Computed values

According to hybrid DFT (HSE06), CdPb4Se5 in R-3m has a formation energy of -0.61 eV/atom. According to PET-OMat-S (machine-learned potential), TaPd8 in I4/mmm (remark: without LO-TO splitting) has a highest optical phonon frequency at Γ of 204 1/cm. At the DFT (r2SCAN) level, SnBa2STe2Se in Immm shows a formation energy of -1.38 eV/atom. At the DFT (r2SCAN) level, Ga3PdLa2 in Fmmm shows a density of 6.989 g/cm3, an average nearest-neighbor distance ⟨d_NN⟩ of 2.764 Å, an a-axis length of 8.277 Å, a unit cell dimension b of 8.865 Å, a lattice parameter c of 15.37 Å and a La-site bond length averaged over the 12 nearest neighbours of 3.294 Å. At the DFT (r2SCAN) level, AlBiF6 in R-3 shows a formation energy of -3.21 eV/atom. According to hybrid DFT (HSE06), chalcopyrite AlAgTe2 (ε_biax = -3% in the (100) plane) has a calculated bandgap energy of 2.14 eV. Experiment gives unstrained AlAgTe2 (chalcopyrite, I-42d) a band gap of 2.27 eV (direct). According to PET-MAD-S 1.6+D3(BJ) (machine-learned potential), ZnSnTe2 in P3m1 has a softest optical mode frequency at q = 0 (negative if unstable) of 18.12 1/cm. At the hybrid DFT (HSE06) level, TiW6Ta in P4/mmm (remark: without LO-TO splitting) shows a highest optical phonon frequency at Γ of 315 1/cm. According to DFT (PBEsol), NbAlO4 in Cmcm has a hole effective mass (harmonic mean over directions) of 1.360 m0, a Hill shear modulus of 50.95 GPa, a Young's modulus (Voigt–Reuss–Hill average) of 130.4 GPa, a ν_VRH of 0.280, a v_L (polycrystal) of 6.202 km s⁻¹ and an isotropic aggregate V_S of 3.431 km s⁻¹. According to MACE-MPA-0 (machine-learned potential), RuMo2Ti2 in I4/mmm has an elastic stiffness coefficient c44 of 57.35 GPa, a ν_VRH of 0.333, a v_L (polycrystal) of 6.370 km s⁻¹, an isotropic aggregate V_S of 3.186 km s⁻¹ and a Debye temperature Θ_D from the average sound velocity of 426.9 K. At the DFT (PBEsol) level, AlH3 in R-3c (pressurized to 15 GPa) shows a V/N of 6.3 Å3/atom. In the lab, AlH3 (Pnnm) at ambient pressure shows a volume of 9.52 Å³/atom (293 K, diffraction). At the DFT (PBEsol) level, MnGa4CuSe8 in R3m (ε_biax = +1.5% in the (0001) plane) shows a magnetic moment per atom of 0.26 Bohr magnetons per atom.